Simulation summary

Compound  Space group  measured  Functional  Result
Mg2PN3  Cmc21  -  evGW0 from PBE  smallest direct gap from eigenvalue self-consistent GW0 6.55 eV
monoclinic Fe2OF3  #12  -  r2SCAN+U  max. atomic moment 3.92 μ_B; volume magnetization μ0M 0.17 T; energy gain of the FM state over the most stable alternative spin configuration -123 meV per magnetic atom
KTa(PO4)2  R-3  -  DFT-r2SCAN  magnetization M 0.00 Bohr magnetons per atom
hexagonal Tc2W2NaK3O12  #194  -  r2SCAN+rVV10  density ρ 6.01 g/cm³; formation energy with respect to competing phases 35 meV/atom; cohesive energy Ec 5.57 eV atom⁻¹
Li2ZnTiO4  C2221  -  DD-r2SCANH with spin-orbit coupling  minimum direct energy gap less the fundamental gap with the dielectric-dependent hybrid DD-r²SCANH 0.06 eV
Cs2TlVF6  Fm-3m  volume = 19.68 Å³/atom (diffraction)  DFT-PBE  average volume per atom 20.7 Å^3/atom
monoclinic ThGeN3  #14  -  DFT-HSE06  theoretical electronic band gap 1.62 eV
tetragonal AuPr2Sb4  #115  -  DFT-PBEsol  density ρ 8.38 g/cm³; N(EF) 0.41 per eV per atom
tetragonal Ga2Co  #123  -  DFT-r2SCAN  heat of formation -0.16 eV atom⁻¹
Li2CaHfO4  I-4m2  -  DFT-PBEsol  average volume per atom 11.6 Å^3/atom
tetragonal CrF2  #131  -  r2SCAN+U  magnetization M 0.00 Bohr magnetons per atom
tetragonal AgMn2LiSb2  #93  -  DFT-r2SCAN  density ρ 5.72 g/cm³; cohesive energy Ec 2.93 eV atom⁻¹
orthorhombic CaTlI3  #63  -  vdW-DF-cx  magnetization M 0.00 Bohr magnetons per atom
orthorhombic SiNCl  #29  -  DFT-PBE  magnetization M 0.00 Bohr magnetons per atom
triclinic Cr3Mn4CoF20  #2  -  r2SCAN+U  density ρ 3.75 g/cm³; formation energy with respect to competing phases 34 meV/atom
trigonal SnCs2As2O6  #164  -  DFT-HSE06  theoretical direct band gap 4.35 eV